Q: What does PET-OMAD-S (machine-learned potential) give for Zr₃HfC₂N₂ [Cmmm]?
A: The shear modulus (Hill average) is 155.9 GPa, the Young's modulus (Hill average) is 382.5 GPa, the Poisson's ratio (Hill average) is 0.227, the longitudinal speed of sound in a polycrystal is 7.147 km/s, the transverse speed of sound in a polycrystal is 4.250 km/s and the elastic Debye temperature is 609.8 K.

Q: What does PBEsol+DMFT give for Ru₂BaBGe₂ [P4/mmm]?
A: The largest lasting moment of a d shell in the paramagnet is 0.040 μB, the largest instantaneous moment of a d shell is 1.436 μB and the mass enhancement of the quasiparticles is 1.052.

Q: What does MACE-MPA-0 (machine-learned potential) give for MgCd2SbClI2 [Pm]?
A: The formation energy is -0.76 eV/atom.

Task: estimate the rVV10 result for Li₂TeBr₆ [R-3].
Answer: mean electron effective mass 0.99 m_e

Q: What does r2SCAN give for ZnRh3 [P-6m2]?
A: The density is 11.37 g/cm³, the mean distance to the nearest neighbour is 2.637 Å, the lattice constant a is 2.714 Å, the lattice constant c is 8.560 Å and the mean distance from the Zn site to its 12 nearest neighbours is 2.668 Å.

Task: estimate the optB88-vdW result for Na2ScO6Cl [R-3].
Answer: volume 10.3 Å³/atom

Task: estimate the PET-OMat-S (machine-learned potential) result for AlNiSc [P-62m].
Answer: lowest optical phonon at the zone centre (negative if imaginary) 151.7 cm⁻¹

Task: estimate the vdW-DF-cx result for InNbO4 [C2/m].
Answer: calculated smallest direct gap 3.740 eV

Task: estimate the PBEsol result for BiIn [I4/m].
Answer: density of states within about 0.2 eV of the Fermi level 0.522 states/eV per atom

Task: estimate the r2SCAN+rVV10 result for Zn₃HgSTe₃ [R3m] (remark: doubtful: the gap is so narrow that the bands may be crossed or inverted).
Answer: calculated band gap 0.07 eV

Task: estimate the rSCAN result for NbHf₂VC₄ [Pmmm] (remark: doubtful: it includes the strain energy of another functional's geometry).
Answer: formation energy -0.80 eV/atom

Q: What does PBEsol give for Al₂ZnO₄ spinel [Fd-3m] (-1.5% uniaxial strain parallel to [110])?
A: The lowest optical phonon at the zone centre (negative if imaginary) is 186.3 cm⁻¹.

Q: What does HSE06 give for AlCoRu [Cmcm] ((001)-plane biaxial strain: +0.8%)?
A: The density of states within about 0.2 eV of the Fermi level is 0.280 states/eV per atom, the spin polarisation near the Fermi level is -10.78 %, the largest spin moment on one atom is 2.305 μB, the energy relative to the unstrained cell is 1.814 meV/atom and the mean in-plane stress, positive in tension is 2.867 GPa.

Task: estimate the r2SCAN result for Sn₂YMg [P4/mmm] ([001], [110] shear strain component = +0.75%).
Answer: density of states within about 0.2 eV of the Fermi level 0.435 states/eV per atom, mean Fermi velocity 7.468 10⁵ m/s, energy relative to the unstrained cell 0.110 meV/atom and shear stress 0.198 GPa

Task: estimate the PET-OMAD-S (machine-learned potential) result for AlZnLiSc [F-43m].
Answer: longitudinal speed of sound in a polycrystal 5.744 km/s, transverse speed of sound in a polycrystal 3.360 km/s and elastic Debye temperature 442.4 K

Task: estimate the HSE06 result for SnMnNa₂S₄ [I-4] ((001)-plane biaxial strain: +1%).
Answer: highest zone-centre vibration of the computed cell 367.2 cm⁻¹, largest spin moment on one atom 4.463 μB, energy relative to the unstrained cell 0.321 meV/atom and mean in-plane stress, positive in tension 0.200 GPa

Q: What does rVV10 give for Th₂HfO₃I₆ [Cm]?
A: The formation energy is -2.37 eV/atom.

Task: estimate the r2SCAN result for SrLiAs [P4/nmm] (at the lattice parameters of LiSrP).
Answer: mean distance to the nearest neighbour 2.791 Å and mean distance from the As site to its 4 nearest neighbours 2.638 Å

Q: What does GFN1-xTB (tight binding) give for ordered In₀.₈Al₀.₂N [Imm2] (+1.2% uniaxial strain parallel to [010])?
A: The lowest optical phonon at the zone centre (negative if imaginary) is 61.52 cm⁻¹.

Q: What does MACE-MPA-0 (machine-learned potential) give for Zn₃MgS₂Te₂ [C2]?
A: The bulk modulus is 49 GPa.

Q: What does GLLB-SC give for TeO2 [Pmc21]?
A: The calculated smallest direct gap is 5.574 eV.
When TeO2 (alpha-TeO2 (paratellurite), P41212) is measured, the smallest direct gap is 3.79 eV (powder, diffuse reflectance spectroscopy).

Q: What does PET-MAD-S 1.6 (machine-learned potential) give for PdNb₂ [Fmmm] ((100)-plane biaxial strain: +1%)?
A: The lowest optical phonon at the zone centre (negative if imaginary) is 66.05 cm⁻¹.

Task: estimate the r2SCAN result for ZrBi₂BaO₆ [R-3] (at a pressure of 4.5 GPa).
Answer: calculated band gap 2.93 eV

Task: estimate the r2SCAN+rVV10 result for Ag₄NiCa [P-6m2].
Answer: density of states within about 0.2 eV of the Fermi level 0.375 states/eV per atom